When MgZn3S4 (P3m1) is calculated with r2SCANh, the net magnetic moment μ is 0.0 μB per atom.
We ran r2SCAN+rVV10 on tetragonal SrCuTeF (#129) and found that its heat of formation is -2.1 eV per atom.
We ran DFT-HSE06 on trigonal ZrTi2S6 (#162) and found that its calculated smallest direct band-gap energy Eg,dir is 1.59 eV.
Experiment gives EuCo2P2 (I4/mmm) a band gap of 0 eV (a metal, no gap). When tetragonal EuCo2P2 (#139) is calculated with DFT-r2SCAN, the calculated energy gap is 0.0 eV.
When monoclinic As2PoTe2 (#12) is calculated with r2SCAN+rVV10 (remark: the crystal is unstable), the energy liberated on incorporation of O2 is 4.41 eV per molecule.
We ran r2SCAN+rVV10 on BiSbI2 (C2/m) and found that its net magnetic moment μ is 0.0 μB per atom.
We ran r2SCAN+rVV10 on tetragonal Sc2RhAgBi2 (#115) and found that its D_calc is 8.72 g cm⁻³, its energy relative to competing phases is 5 meV atom⁻¹ and its cohesive energy per atom is 4.40 eV per atom.
When CsAlCl4 (Pnma) is calculated with r2SCAN+rVV10, the heat of formation is -2.1 eV per atom.